PBEsol+D3(BJ) gives Na3AsSe4 [#217] (constrained to the Na3PSe4 lattice) a computed smallest direct gap of 0.543 eV.
DFT (LDA) predicts that TiZr2S2Se4 [#12] (remark: doubtful: the gap is so narrow that the bands may be crossed or inverted) has a computed smallest direct gap of 0.103 eV.
r²SCAN+D3(BJ) predicts that baddeleyite-type NbNO [P21/c] has a computed smallest direct gap of 2.106 eV. When NbNO (P21/c) is measured, the band gap is 2.1 eV (film).
r²SCAN+D4 predicts that CdInAsS [#160] (-0.75% strain applied along the [0001] axis) has a computed smallest direct gap of 0.556 eV.
DFT-HSE06 predicts that MgH4O2Cl2 [#12] has a computed smallest direct gap of 6.815 eV.
DFT-HSE06 gives chalcopyrite zinc silicon nitride (under 10 GPa) a computed smallest direct gap of 4.830 eV.
r²SCAN0 predicts that galena (PbS) [Fm-3m] (-1% biaxial strain in the (111) plane) has a computed smallest direct gap of 1.584 eV, an energy relative to the unstrained cell of 1.613 meV/atom and a mean in-plane stress, positive in tension of -0.893 GPa. Experimentally, unstrained PbS (rocksalt, Fm-3m) has a smallest direct gap of 0.41 eV (300 K, direct).
GW (G₀W₀@PBE) gives SrGe2Te3 [P-3m1] a computed smallest direct gap of 1.475 eV.